Simulation summary

Q: What does DFT (PBEsol) give for pyrite-type PbO2 (+1.5% uniaxial strain along [001])?
A: The V/N is 13 Å3/atom.
In experiments on unstrained PbO2 (P42/mnm), the volume is 13.88 Å³/atom (diffraction).

Q: What does rev-vdW-DF2 give for ordered SiS1.5Se0.5 [#2] (P-1 order with 50% unlike pairs)?
A: The V/N is 25 Å3/atom.

Task: estimate the HSE06 hybrid DFT result for Rb2MgMnF6 [#123] (+1% biaxial strain in the (001) plane) (remark: not the ground state).
Answer: highest spin moment of any atom 4.653 μB, strain energy 0.878 meV/atom and average in-plane stress (σxx + σyy)/2 (tensile > 0) 1.251 GPa

Task: estimate the MACE-MPA-0 (machine-learned potential) result for Mg2ZnAl [P1].
Answer: bulk elastic modulus 50 GPa

Task: estimate the DFT (PBEsol) result for Mn2Rh3Ge [#164] (at 3 GPa).
Answer: calculated energy gap 0.0 eV

Task: estimate the r2SCAN meta-GGA result for RbLiAgF6 [#163].
Answer: crystal density 3.539 g/cm³, mean NN distance 2.076 Å, cell length a 5.245 Å, c 12.38 Å and mean Rb-site bond distance (CN = 6) 2.772 Å

Q: What does rVV10 give for C28H26Si2 [P-1] (remark: doubtful: the cell isn't fully relaxed)?
A: The calculated energy gap is 0.9 eV.

Task: estimate the GFN1-xTB (tight binding) result for SnSi2 [#53] (+3% uniaxial strain along [010], other dimensions held).
Answer: strain energy 8.334 meV/atom and uniaxial stress (+ tensile, − compressive) 3.376 GPa

Q: What does rSCAN give for TaCr4Al3 [#123]?
A: The net spin moment is 1.2 μB per atom.

Task: estimate the vdW-DF2 result for CoAu7 [I4/mmm] (remark: not the ground state).
Answer: calculated energy gap 0.0 eV

Q: What does rev-vdW-DF2 give for PtSnSe3 [#12] (+3.6% shear strain between [100] and [010])?
A: The directionally averaged hole effective mass (harmonic mean) is 1.306 m_e, the strain energy is 0.723 meV/atom and the shear stress τ is 0.241 GPa.

Task: estimate the DFT (PBEsol) result for La4In5Te13 [Pbam].
Answer: V/N 32 Å3/atom

Q: What does MACE-MPA-0 (machine-learned potential) give for CdPtF6 [#163] (remark: without LO-TO splitting)?
A: The highest phonon wavenumber at q = 0 (without LO–TO splitting) is 610 1/cm.

Task: estimate the HSE06 hybrid DFT result for ordered In0.25Ga0.5Al0.25P [#82].
Answer: calculated energy gap 2.4 eV

Q: What does TM give for CsRbOsO4 [#82] (I-4 order with 78% unlike pairs)?
A: The V/N is 26 Å3/atom.

Task: estimate the DFT (PBEsol) result for a two-dimensional (2D) nanosheet of ordered GeS1.5Te0.5.
Answer: electronic DOS in a window of about ±0.2 eV centered on the Fermi energy 0.265 states/eV per atom

Q: What does rVV10 give for C10H8N2 [#14] (remark: doubtful)?
A: The directionally averaged hole effective mass (harmonic mean) is 3.965 m_e.

Q: What does rVV10 give for C2H6Cd [#14] (on the lattice of C2H6Zn)?
A: The calculated energy gap is 3.5 eV.

Task: estimate the DFT (PBEsol) result for Pt7Cu [#225] (at 10 GPa).
Answer: V/N 14 Å3/atom
Experimentally, Pt7Cu (Fm-3m) at ambient pressure has a volume of 14.77 Å³/atom (diffraction).

Task: estimate the MVS result for FeSn2 [I4/mcm] (+1.5% shear strain between [100] and [001]).
Answer: net spin moment 0.6 μB per atom

Q: What does DFT (PBEsol) give for BaFe2As4O14 [#15] (remark: not the ground state)?
A: The net spin moment is 0.5 μB per atom.

Task: estimate the DFT (PBEsol) result for VB [#141] (at 10 GPa).
Answer: V/N 9 Å3/atom
Experiment gives VB (Cmcm) at ambient pressure a volume of 9.16 Å³/atom (295 K, diffraction).

Q: What does r2SCAN meta-GGA give for Zr8Ir5RhFe2 [#8]?
A: The formation energy is -0.6 eV per atom.

Q: What does HSE06 hybrid DFT give for NaBaAgHfS4 [#82]?
A: The V/N is 26 Å3/atom.

Task: estimate the DFT (PBEsol) result for CsCdCO3F [#187].
Answer: V/N 16 Å3/atom

Task: estimate the PBEsol+SOC result for CsGdTe2 [#194].
Answer: net spin moment 1.7 μB per atom

Task: estimate the r2SCAN+D3(BJ) result for CH7F5N6O2S [P-1] (at 1 GPa).
Answer: cell length a 6.712 Å, b lattice parameter 7.450 Å, c 8.329 Å, crystal density 2.211 g/cm³, mean NN distance 1.232 Å and smallest first-neighbour distance of oxygen 1.243 Å

Q: What does PET-MAD-S 1.6 (machine-learned potential) give for Mg3CuZn2CdSi2 [#38]?
A: The bulk elastic modulus is 73 GPa.

Task: estimate the SCAN result for In3PAsSb [Pm] (-3.6% uniaxial strain along [100], other dimensions held) (remark: doubtful).
Answer: imaginary part of the refractive index at 589 nm 1.078

Task: estimate the vdW-DF2 result for ScBiS3 [#161] (+2% biaxial strain in the (0001) plane, other dimensions held).
Answer: directionally averaged hole effective mass (harmonic mean) 1.039 m_e

Q: What does MACE-MPA-0 (machine-learned potential) give for VGaO3 [#161]?
A: The V/N is 10 Å3/atom.

Q: What does mBEEF give for ordered ScAs0.5Sb0.5 [#166]?
A: The electronic DOS in a window of about ±0.2 eV centered on the Fermi energy is 0.154 states/eV per atom and the Fermi-surface average of vF is 6.625 10⁵ m/s.